We ran DFT-PBE on pseudobrookite CoO$_{5}$Ti$_{2}$ and found that its net spin moment is 0.00 μ_B/atom.

We ran r2SCAN+rVV10 on Sc$_{2}$CH$_{2}$ (P$\bar{3}$m1, trigonal) and found that its net spin moment is 0.00 μ_B/atom.

We ran DFT-r2SCAN on paramelaconite (Cu$_{4}$O$_{3}$) and found that its net spin moment is 0.00 μ_B/atom.

When F$_{6}$KNaZr (P312, trigonal) is calculated with DFT-PBE, the net spin moment is 0.00 μ_B/atom.

We ran r2SCAN+rVV10 on Li$_{2}$S$_{3}$Ti (C2/m, monoclinic) and found that its net spin moment is 0.00 μ_B/atom.

We ran r2SCAN+rVV10 on CsN$_{3}$OP$_{2}$ (Imma, orthorhombic) and found that its net spin moment is 0.00 μ_B/atom.

When FeLiO$_{4}$P (P4/n, tetragonal) is calculated with r2SCAN+U+rVV10, the net spin moment is 0.00 μ_B/atom. Experimentally, FeLiO4P (orthorhombic olivine, Pnma) has a saturation moment per atom of 0.6286 μB (single crystal, in a saturating field, 5 K, pulsed-field magnetization).

We ran r2SCAN+rVV10 on BiCu$_{2}$NaO$_{4}$ (P4/mmm, tetragonal) and found that its net spin moment is 0.00 μ_B/atom.

When Hf$_{3}$Pb (Pm$\bar{3}$m, cubic) is calculated with DFT-r2SCAN, the net spin moment is 0.00 μ_B/atom.

When CaTe$_{2}$ (Pa$\bar{3}$, cubic) is calculated with DFT-PBE, the net spin moment is 0.00 μ_B/atom.

When Zr2AlN (P63/mmc) is calculated with DFT-r2SCAN, the net spin moment is 0.00 μ_B/atom.

When Cl$_{5}$SbTl$_{2}$ (C2, monoclinic) is calculated with HSEsol, the net spin moment is 0.00 μ_B/atom.

When AlGaGd$_{6}$Pd (Immm, orthorhombic) is calculated with DFT-r2SCAN, the net spin moment is 5.15 μ_B/atom.

When BeCrCl4 (P42/mcm) is calculated with r2SCAN+rVV10, the net spin moment is 0.00 μ_B/atom.

We ran DFT-PBE on BePrPt$_{3}$ (P4mm, tetragonal) (remark: 4f moments left out) and found that its net spin moment is 0.00 μ_B/atom.

When PtSSi (P2$_{1}$, monoclinic) is calculated with r2SCANh, the net spin moment is 0.00 μ_B/atom.